[r2SCAN] magnesium arsenide [R3̄c, rhombohedral]: mean atomic volume = 23 Å³/atom; vs observed: Mg3As2 (Pn-3m): volume 22.70 Å³/atom (diffraction)
[HSE06] scandium aluminum bromide (ScAlBr₆) [P312, trigonal]: computed Eg (direct) = 4.11 eV
[r²SCAN, from the optical spectrum] palladium gallium aluminum silicide (Pd₃Ga₂Al₃Si) [Imm2, orthorhombic]: plasma frequency of the Drude term = 7.18 eV
[r²SCAN, of the electrons alone, at long wavelengths] LaMoN3 [R3c]: refractive index n = 3.440, birefringence Δn = 0.600
[r²SCAN+rVV10] Na-Al-Bi compound Na₃AlBi₂ [Ibam, orthorhombic]: formation energy per atom = -0.4 eV atom⁻¹
[r²SCAN, from the Fermi surface] Y3Co3Si7 [Amm2]: mean plasma frequency = 3.43 eV
[r²SCAN+rVV10] YSnPSe [R3m, rhombohedral]: formation energy per atom = -1.2 eV atom⁻¹
[r²SCAN+rVV10] lithium barium tin sulfide (Li₂BaSnS₄) [I4̄2m, tetragonal]: ρ = 3.51 g/cm3, atomisation energy per atom = 4.12 eV atom⁻¹; vs observed: density 3.52 g/cm³ (tetragonal, calculated from X-ray cell)
[r2SCAN] diiron carbide [Pnnm, orthorhombic]: ρ = 7.24 g/cm3, decomposition energy (negative if stable) = 199 meV per atom, atomisation energy per atom = 5.45 eV atom⁻¹, D(EF) = 0.53 per eV per atom; vs observed: Fe2C (phase not stated): density 7.16 g/cm³ (X-ray density)
[r²SCAN+rVV10] cesium mercury scandium sulfide (CsHgScS₃) [Cmcm, orthorhombic] (remark: without LO-TO splitting): top zone-centre optical mode = 337 1/cm
[r²SCAN+rVV10] rubidium metaarsenite [Pbcm, orthorhombic]: main component Vzz of the arsenic EFG tensor = -31.97 10²¹ V/m², As quadrupolar asymmetry parameter ηQ = 0.28, As-75 NQR line position = 121.7 MHz, CQ(⁷⁵As) = 240.4 MHz
[the Bethe-Salpeter equation for an X-ray absorption spectrum (on r²SCAN's bands)] lithium borohydride [F4̄3m, cubic]: BSE-calculated cross-section σ at the first peak of the lithium K-edge NEXAFS spectrum = 28.4 Mb